DFT results

compound & space group & case & method & result & lab value \\
\hline
Nb$_4$Ir$_3$Pt & P2/m & pressure: 2.5 GPa & r2SCAN & lattice parameter a 4.839 angstrom; lattice parameter b 2.836 angstrom; c 9.370 angstrom; mass density 15.04 g/cc; average nearest-neighbour interatomic distance 2.784 angstrom; minimum distance from Pt to its nearest neighbors 2.805 angstrom & - \\
AlBN$_2$ & P-6m2 & - & r²SCAN+rVV10 & lattice parameter a 2.859 angstrom; c 20.78 angstrom; mass density 2.228 g/cc; average nearest-neighbour interatomic distance 1.651 angstrom & - \\
Mn$_2$B & I4/mcm & (001) biaxial strain, ε = +3% & r2SCAN & lattice parameter a 5.173 angstrom; c 3.984 angstrom; mass density 7.520 g/cc; average nearest-neighbour interatomic distance 2.125 angstrom; minimum distance from Mn to its nearest neighbors 2.192 angstrom; longest Mn–X distance (X = first-shell neighbor) 2.762 angstrom & unstrained Mn2B (CuAl2 type, I4/mcm): a = 5.148, c = 4.208 Å (X-ray diffraction), density 7.2 g/cm³ (directly measured, not X-ray, direct density measurement) \\
ScNi$_2$Si$_3$ & I4/mmm & - & r2SCAN & lattice parameter a 3.784 angstrom; c 23.55 angstrom; mass density 4.856 g/cc; average nearest-neighbour interatomic distance 2.344 angstrom & - \\
Mo$_2$Ta$_2$S$_5$Se$_3$ & P3m1 & pressure: 3 GPa & r²SCAN+D3(BJ) & lattice parameter a 3.305 angstrom; c 23.34 angstrom; mass density 7.152 g/cc; average nearest-neighbour interatomic distance 2.459 angstrom; ⟨d$_{NN}$⟩ (Mo site, 6-fold coordination) 2.477 angstrom & - \\
Sc$_3$In$_3$SnSe$_8$ & R-3m & pressure: 2 GPa & r2SCAN & lattice parameter a 7.799 angstrom; c 21.88 angstrom; mass density 5.317 g/cc; average nearest-neighbour interatomic distance 2.783 angstrom; minimum distance from In to its nearest neighbors 3.095 angstrom; longest In–X distance (X = first-shell neighbor) 3.115 angstrom & - \\
SnGe$_2$SSe$_5$ & Cm & - & HSE06+D3 & lattice parameter a 6.296 angstrom; lattice parameter b 10.87 angstrom; c 6.300 angstrom; mass density 5.320 g/cc; average nearest-neighbour interatomic distance 2.505 angstrom; interaxial angle β in the conventional cell 90.69 degrees & - \\
C$_8$H$_8$OSe$_2$ & P-1 & pressure: 0.5 GPa & HSE06+D3 & lattice parameter a 6.867 angstrom; lattice parameter b 7.940 angstrom; c 8.148 angstrom; mass density 2.276 g/cc; average nearest-neighbour interatomic distance 1.225 angstrom; minimum distance from C to its nearest neighbors 1.086 angstrom & - \\
MoNiCuAl & P4mm & - & PBEsol & lattice parameter a 2.708 angstrom; c 6.878 angstrom; mass density 8.072 g/cc; average nearest-neighbour interatomic distance 2.514 angstrom; minimum distance from Al to its nearest neighbors 2.447 angstrom; longest Al–X distance (X = first-shell neighbor) 2.708 angstrom & - \\
EuCuSF & P4/nmm & uniaxially strained by -1% along [001] & PBEsol & lattice parameter a 3.847 angstrom; c 8.382 angstrom; mass density 7.136 g/cc; average nearest-neighbour interatomic distance 2.412 angstrom; minimum distance from S to its nearest neighbors 2.384 angstrom; longest S–X distance (X = first-shell neighbor) 2.384 angstrom & unstrained EuCuSF (P4/nmm): a = 3.947, c = 8.643 Å \\
MgZnSSe & R3m & - & PBEsol & lattice parameter a 3.996 angstrom; c 19.54 angstrom; mass density 3.700 g/cc; average nearest-neighbour interatomic distance 2.384 angstrom; minimum distance from S to its nearest neighbors 2.323 angstrom; longest S–X distance (X = first-shell neighbor) 2.435 angstrom & - \\
Rh6Pt & C2/m & +1.6% uniaxial strain along [010] & r2SCAN & lattice parameter a 8.497 angstrom; lattice parameter b 3.880 angstrom; c 6.016 angstrom; mass density 13.74 g/cc; average nearest-neighbour interatomic distance 2.665 angstrom; minimum distance from Rh to its nearest neighbors 2.651 angstrom & - \\
Sr$_2$CN$_2$H$_2$ & P-3m1 & - & HSE06 & lattice parameter a 4.055 angstrom; c 8.356 angstrom; mass density 3.031 g/cc; average nearest-neighbour interatomic distance 1.956 angstrom & - \\
NaSc2BiO6 & R3 & - & PBEsol & lattice parameter a 5.485 angstrom; c 14.67 angstrom; mass density 5.446 g/cc; average nearest-neighbour interatomic distance 2.091 angstrom & - \\
TeSe$_2$ & P2$_1$ & - & r²SCAN+D3(BJ) & lattice parameter a 5.235 angstrom; lattice parameter b 4.147 angstrom; c 8.820 angstrom; mass density 5.071 g/cc; average nearest-neighbour interatomic distance 2.467 angstrom; interaxial angle β in the conventional cell 102.4 degrees & - \\
Mn$_2$Au$_3$Al & P4mm & - & PBEsol & lattice parameter a 3.379 angstrom; c 8.366 angstrom; mass density 12.65 g/cc; average nearest-neighbour interatomic distance 2.687 angstrom & - \\